Formula  Space group  System  Theory  Remark  Result  experimental value
AuPtSe2  #10  -  r2SCAN+rVV10  -  density of states N(E) averaged over approximately E_F ± 0.2 eV 0.243 states/eV per atom  -
ScCuF4  #215  at a pressure of 4 GPa  DFT (PBEsol)  doubtful  m_h* (harmonic average over directions) 7.905 m_e  -
Zn7Nb6  #166  -  PET-OMat-S (machine-learned potential)  -  heat of formation -0.13 eV/atom  -
Ni5PdPtCo  #123  +1% axial strain in the [110] direction  r2SCAN meta-GGA  -  total magnetic moment per atom 0.76 Bohr magnetons per atom  -
Cd3PbS2Te2  R3m  -  MACE-MPA-0 (machine-learned potential)  -  heat of formation -0.44 eV/atom  -
Al5CuTi4  #123  -  MACE-MPA-0 (machine-learned potential)  -  lowest ω_opt(Γ) (< 0 if imaginary) 78.79 cm-1  -
PbCoRh2  #139  shear strain of +1.5% between the [001] and [100] directions  DFT (PBEsol)  -  density of states N(E) averaged over approximately E_F ± 0.2 eV 1.104 states/eV per atom; average Fermi velocity 2.516 10⁵ m/s; spin polarisation near the Fermi level -54.75 %; highest spin moment of any atom 1.757 μ_B; strain energy 0.923 meV/atom; τ 1.315 GPa  -
NbMo2Se4Te2  P3m1  -  PBEsol+DMFT  -  highest long-lived on-site d-electron moment in the paramagnetic (PM) phase 0.279 μ_B; maximum short-time (τ = 0) d-shell moment 1.770 μ_B; quasiparticle mass enhancement 1.133  -
ZnAu2SiS3Te  #8  -  DFT (PBEsol)  -  m_h* (harmonic average over directions) 0.477 m_e  -
PtNi  #10  +3% axial strain in the [001] direction  HISS  -  calculated E_g 0.00 eV  unstrained Pt0.5Ni0.5 (alloy, disordered fcc, Fm-3m): band gap = 0 eV (a metal, no gap)
L21 GaIr2Mn  -  -  DFT (PBEsol)  -  heat of formation -0.31 eV/atom  -
AlKTe2  #15  -  r2SCAN+D3(BJ)  doubtful: it includes the strain energy of another functional's geometry  heat of formation -0.92 eV/atom  -
Mo4CrNb  #65  -  SevenNet-0 (machine-learned potential)  without LO-TO splitting  highest phonon wavenumber at q = 0 (without LO–TO splitting) 209 cm-1  -
Mg5La2Si3  #99  -  r2SCAN+D4  -  optical reflectivity at a wavelength of 589 nm 51.59 %; 589 nm refractive index 3.419; k at 589 nm 2.953; 193 nm refractive index 0.835; k at 193 nm 2.096  -
NiCu3PdSc  #160  biaxially strained by +0.5% in the (0001) plane  DFT-LDA  -  density of states N(E) averaged over approximately E_F ± 0.2 eV 0.426 states/eV per atom  -
B2 barium monoxide  -  -  DFT-LDA  -  m_h* (harmonic average over directions) 0.796 m_e  -
AlGa2N3  #8  ordering with Cm symmetry, 39% of pairs unlike  DFT-LDA  doubtful: it includes the strain energy of another functional's geometry  energy per atom referenced to the Cm-ordered phase with 44% unlike pairs -0.930 meV/atom  -
Pt2ZrS6  #12  -1.5% axial strain in the [010] direction  HSE06+D3  -  mean atomic volume 20.2 Å^3/atom  -
carbon dioxide-I  -  -  r2SCAN+rVV10  -  structural energy difference relative to the P42/mnm form -9.35 meV/atom  -
BiTi2Sc2Sb  #107  -  r2SCAN meta-GGA  -  density of states N(E) averaged over approximately E_F ± 0.2 eV 1.096 states/eV per atom  -
MoW2S4Te2  #8  -  r2SCAN+rVV10  -  m_h* (harmonic average over directions) 0.842 m_e  -
Co6Pd  #12  -  PBEsol+DMFT  -  highest long-lived on-site d-electron moment in the paramagnetic (PM) phase 1.148 μ_B; maximum short-time (τ = 0) d-shell moment 1.734 μ_B; quasiparticle mass enhancement 2.816  -
AgGe2Te3  #15  biaxially strained by -2% in the (010) plane  DFT (PBEsol)  -  density of states N(E) averaged over approximately E_F ± 0.4 eV 0.409 states/eV per atom; strain energy 6.608 meV/atom; mean in-plane normal stress in the tension-positive convention -2.120 GPa  -
Sc2SbSe  #166  -  DFT (PBEsol)  -  mean atomic volume 21.9 Å^3/atom  -
Pb2Hg2SSe3  P3m1  -  DFT (PBEsol)  -  heat of formation -0.21 eV/atom  -
CuSrSe2  #63  biaxially strained by -1.2% in the (001) plane  SevenNet-l3i5 (machine-learned potential)  -  mean atomic volume 26.3 Å^3/atom  -
Ru3Zr3GeSi2  #189  -  PBEsol+DMFT  -  highest long-lived on-site d-electron moment in the paramagnetic (PM) phase 0.124 μ_B; maximum short-time (τ = 0) d-shell moment 1.489 μ_B; quasiparticle mass enhancement 1.086  -
MnTl2F5  #123  -  PET-OMat-S (machine-learned potential)  -  mean atomic volume 20.1 Å^3/atom  -
IrCoNi2Al4  Fmmm  -  rMS-RPBEl  doubtful: it includes the strain energy of another functional's geometry  energy relative to the Pmm2 ordering 4.036 meV/atom  -
ScO2 (scandium dioxide)  #12  biaxially strained by -1.2% in the (001) plane  HSE06 hybrid DFT  -  mean atomic volume 10.4 Å^3/atom  -
TeO2 (tellurium dioxide)  #46  -  r2SCAN+D3(BJ)  -  mean atomic volume 16.3 Å^3/atom  TeO2 (P41212): volume = 14.70 Å³/atom (diffraction)
CdHf3C  #63  -  HSE06 hybrid DFT  -  calculated E_g 0.00 eV  -